First-principles data

BaFe8K7S8Se8 in P-4m2, tetragonal; r²SCAN+rVV10; mean atomic volume 23.6 Å^3/atom
sodium tetratungstate in P-1, triclinic; DFT (r2SCAN); mean atomic volume 14.2 Å^3/atom
chromium in Im-3m, cubic, no spin; DFT (r2SCAN); mean atomic volume 11.3 Å^3/atom; vs observed: Cr (Im-3m): volume 11.99 Å³/atom (diffraction)
Bi2Hg3P4 in Pm, monoclinic; r²SCAN+rVV10; mean atomic volume 25.5 Å^3/atom
Cr3Be3C in Fd-3m; DFT-PBEsol; mean atomic volume 9.0 Å^3/atom
GaSb3SnZn in P2, monoclinic, no spin; r²SCAN+rVV10; mean atomic volume 30.3 Å^3/atom
Al3S6Y in Cc, monoclinic; r²SCAN+rVV10; mean atomic volume 22.5 Å^3/atom
Br2I2Ir in P-1, triclinic; r²SCAN+rVV10; mean atomic volume 32.5 Å^3/atom
BaCaSn2Sb4 in P21/m; DFT (r2SCAN); mean atomic volume 33.5 Å^3/atom
AlInSe2 in I4/mcm, tetragonal; r²SCAN+rVV10; mean atomic volume 25.1 Å^3/atom
AlB2MnRu4 in R-3m, rhombohedral; DFT (r2SCAN); mean atomic volume 12.0 Å^3/atom
C2Ti3 in P-3m1, trigonal; DFT (r2SCAN); mean atomic volume 12.1 Å^3/atom